Computed values

Formula & Space group & System & Functional & Remark & Result & measured \\
\hline
Ba2V2O5 & P4/mmm & - & PBEsol+DMFT & - & largest lasting magnetic moment of any d shell in the paramagnetic regime 1.280 Bohr magnetons; maximum instantaneous local moment of a d shell 1.964 Bohr magnetons; ratio of the quasiparticle effective mass to the band mass 2.744 & - \\
MnCo7 & P-6m2 & - & DFT (PBEsol) & doubtful & c44 115.5 GPa; polycrystalline Poisson's ratio ν (Hill average) 0.262; aggregate compressional wave velocity V_P 6.512 km/s; polycrystalline transverse sound velocity 3.700 km/s; Debye temperature Θ_D from the average sound velocity 562.7 K & - \\
Ba3Pb2Ge2 & Immm, orthorhombic & - & PET-OMat-S (machine-learned potential) & without LO-TO splitting & highest phonon wavenumber at q = 0 (without LO–TO splitting) 151 cm^-1 & - \\
calcium zirconium oxide & Cmcm, orthorhombic & - & WC & - & harmonic average of the effective mass of holes over crystal directions 1.003 m_e & - \\
Fr2KScCl6 & Fm-3m, cubic & - & TPSSh & - & calculated band-gap energy 5.22 eV & - \\
CaCoIn & Pnma, orthorhombic & - & DFT (PBEsol) & - & calculated band-gap energy 0.00 eV & - \\
TiNbMn4 & F-43m, cubic & - & DFT (r2SCAN) & doubtful & density ρ 7.425 g cm⁻³; mean nearest-neighbour (NN) spacing 2.561 Å; a-axis length 6.858 Å; mean distance between the niobium site and the 16 closest atoms 2.875 Å & - \\
Ti6SnBi2 & P-62m & on the lattice of Zr6SnBi2 & DFT (PBEsol) & - & density of states N(E) averaged over approximately E_F ± 0.2 eV 1.187 states/eV per atom; Hill shear modulus 11.46 GPa; isotropic Young's modulus in the Voigt–Reuss–Hill (VRH) scheme 31.34 GPa; c11 53.66 GPa; c12 43.63 GPa; c13 24.55 GPa & - \\
ZnCoCr3AlSe8 & R3m, rhombohedral & - & DFT (PBEsol) & not the ground state & cell volume per atom 19.9 Å³/atom & - \\
Pb4Sn2Se5Te & P3m1, trigonal & - & hybrid DFT (HSE06) & - & calculated band-gap energy 0.34 eV & - \\
boron monosulfide & P-3m1, trigonal & - & HSE06+D3 & - & B_0 53 GPa & BS (rhombohedral r-BS, R-3m): bulk modulus = 42.2 GPa (powder, 300 K, synchrotron X-ray diffraction in diamond anvil cell) \\
MnCoGa & I4mm & - & DFT (r2SCAN) & - & cell volume per atom 12.8 Å³/atom & - \\
BeCd3Te4 & I-42m, tetragonal & - & LC-ωPBE & - & calculated E_g (direct) 6.373 eV & - \\
Fe7Ni2 & P-3m1, trigonal & +2.4% (0001) biaxial strain & HISS & doubtful: the cells may be in different spin or electronic states, so their differences needn't come from the stated change & density of states N(E) averaged over approximately E_F ± 0.2 eV 0.240 states/eV per atom; spin polarization near E_F -18.19 %; maximum site-projected spin moment 3.228 Bohr magnetons & - \\
UAu2 & Cmmm, orthorhombic & - & PBEsol+SOC & - & net spin moment 0.00 Bohr magnetons per atom & - \\
V10FeCo & I4/mmm & on the lattice of Nb10FeCo & DFT (r2SCAN) & doubtful & calculated band-gap energy 0.00 eV & - \\
CaScPd2As2 & P-3m1 & on the lattice of CaLaPd2As2 & TM & - & density of states N(E) averaged over approximately E_F ± 0.2 eV 0.548 states/eV per atom & - \\
germyl chloride & Cmc21, orthorhombic & - & DFT-LDA & - & calculated E_g (direct) 4.510 eV & - \\
GdAsSO2 & Cm & - & SCAN0 & - & maximum site-projected spin moment 6.869 Bohr magnetons & - \\
CdZn7O8 & P3m1, trigonal & +1% (11-20) biaxial strain & DFT (PBEsol) & - & cell volume per atom 12.4 Å³/atom & - \\
Sr2Pt3LiBi4 & P-4m2, tetragonal & - & DFT-LDA & - & calculated band-gap energy 0.00 eV & - \\
Mn6Si3Ge & R3m, rhombohedral & under 12 GPa pressure & DFT (r2SCAN) & - & net spin moment 0.94 Bohr magnetons per atom & - \\
YLu2Au3 & P4/mmm, tetragonal & with the lattice vectors of YSc2Au3 & DFT (r2SCAN) & - & reflectance at 589 nm 63.38 %; refractive index at 589 nm 1.025; extinction coefficient at 589 nm 2.664; refractive index at 193 nm 1.995; extinction coefficient at 193 nm 1.935 & - \\
body-centered cubic sulphur hexafluoride & - & under 2 GPa pressure & DFT-LDA & - & calculated E_g (direct) 6.067 eV & - \\
BaAg2AlS4 & I-42m, tetragonal & - & hybrid DFT (HSE06) & - & density of states N(E) averaged over approximately E_F ± 0.2 eV 0.327 states/eV per atom & - \\
monoclinic cadmium metasilicate & - & -1% uniaxial strain parallel to [010] & DFT (PBEsol) & doubtful & harmonic average of the effective mass of holes over crystal directions 5.033 m_e & - \\
Ta2Mo2CN3 & P3m1, trigonal & +1% uniaxial strain parallel to [0001] & vdW-DF-cx & - & density of states N(E) averaged over approximately E_F ± 0.2 eV 0.330 states/eV per atom & - \\
PbClI & Pnma, orthorhombic & - & rev-vdW-DF2 & - & calculated E_g (direct) 2.738 eV & - \\
Fe2CoNi & P4/mmm & - & DFT (r2SCAN) & doubtful: it includes the strain energy of another functional's geometry & E_form -0.08 eV atom⁻¹ & - \\
Ba3Sr3Pb2SbGe3 & C2, monoclinic & -1% (010) biaxial strain & SevenNet-l3i5 (machine-learned potential) & - & cell volume per atom 35.5 Å³/atom & - \\
NpPt2 & Fd-3m & - & hybrid DFT (HSE06) & - & net spin moment 1.35 Bohr magnetons per atom & - \\
Mg2HfO4 & C2/m, monoclinic & - & CAM-B3LYP & - & threshold energy for strong absorption (10 per micrometer) 9.731 eV; reflectance at 589 nm 5.485 %; refractive index at 589 nm 1.612; extinction coefficient at 589 nm 0.000; refractive index at 193 nm 1.723; extinction coefficient at 193 nm 0.000 & - \\